First-principles data

Task: estimate the GGA-PBE result for sulvanite-type Cu3NbS4.
Answer: E_f -0.62 eV/atom

Task: estimate the GGA-PBEsol result for a sheet of BiScSe2Te (remark: doubtful).
Answer: conduction band minimum below the vacuum level 3.81 eV

Task: estimate the GGA-PBE result for Ag5CuSn2 (space group Pm) (+2% biaxial strain in the (001) plane).
Answer: a 5.236 Å, unit-cell edge length b 4.891 Å, c-axis lattice parameter 5.889 Å, crystal density 9.251 g/cm3, mean NN distance 2.902 Å and min. Ag–1NN distance 2.882 Å

Q: What does GGA-PBEsol give for orthorhombic TiVO4 (space group Pnc2)?
A: The E_f is -2.77 eV/atom.

Q: What does GGA-PBEsol give for cubic Cu2O (space group Pn-3m) (+4.5% biaxial strain in the (001) plane)?
A: The mean atomic volume is 12.6 Å3/atom.
Experimentally, unstrained Cu2O (Pn-3m) has a volume of 12.97 Å³/atom (diffraction).

Q: What does GGA-PBEsol give for In2AlGaAs4 (space group P3m1)?
A: The E_f is -0.25 eV/atom.

Q: What does GGA-PBEsol give for La3Sc (space group Imm2) (+1.2% uniaxial strain along [010])?
A: The mean atomic volume is 31.8 Å3/atom.

Task: estimate the rSCAN result for monoclinic GeSi2O6 (space group C2) (remark: doubtful).
Answer: orientationally averaged effective hole mass (harmonic average) 3.334 mₑ

Task: estimate the MACE-MPA-0 (machine-learned potential) result for rhombohedral NaTiNBr (space group R3m) (+1.5% biaxial strain in the (0001) plane).
Answer: mean atomic volume 17.0 Å3/atom

Task: estimate the PET-OMAD-S (machine-learned potential) result for a sheet of GeSe (+4.8% uniaxial strain along a shortest lattice vector).
Answer: total energy per atom referenced to zero strain 7.435 meV per atom and uniaxial membrane stress (negative in compression) 1.258 N/m

Q: What does GGA-PBEsol give for SrGa2As2 (space group P21/c)?
A: The orientationally averaged effective hole mass (harmonic average) is 0.559 mₑ.

Q: What does MS2 give for monoclinic Ga6N5P (space group Cm) (remark: doubtful: it includes the strain energy of another functional's geometry)?
A: The E_f is -0.28 eV/atom.